Crystal & Space group & Case & Functional & V/N [Å³ per atom] & observed \\
\hline
rhombohedral Cd₅Mg₂S₆Se & R3m, #160 & - & DFT-r2SCAN & 25.1 & - \\
orthorhombic ordered Ga₀.₅Al₀.₅As & Pmc2₁, #26 & - & GFN1-xTB (tight binding) & 22.8 & - \\
trigonal Cs₂YScSe₄ & P3̄m1, #164 & +2.4% biaxial strain in the (11-20) plane & PET-MAD-S 1.6 (machine-learned potential) & 32.0 & - \\
orthorhombic Zr₃AlN & Cmcm, #63 & +1% uniaxial strain along [010] & r2SCAN+rVV10 & 17.5 & - \\
cubic In₂Ge₂O₇ (indium germanate) & Fd3̄m, #227 & - & DFT-r2SCAN & 10.5 & In2Ge2O7 (C2/m): volume 12.54 Å³/atom (diffraction) \\
tetragonal Cs₂LiLuI₆ & I4/mmm, #139 & - & DFT-HSE06 & 42.8 & - \\
AlB2-type tantalum diboride & - & +3% biaxial strain in the (10-10) plane & DFT-PBEsol & 9.4 & unstrained TaB2 (P6/mmm): volume 8.93 Å³/atom (diffraction) \\
tetragonal Ta₂Ir₅RuGe₄ & I4/mmm, #139 & - & DFT-r2SCAN & 14.6 & - \\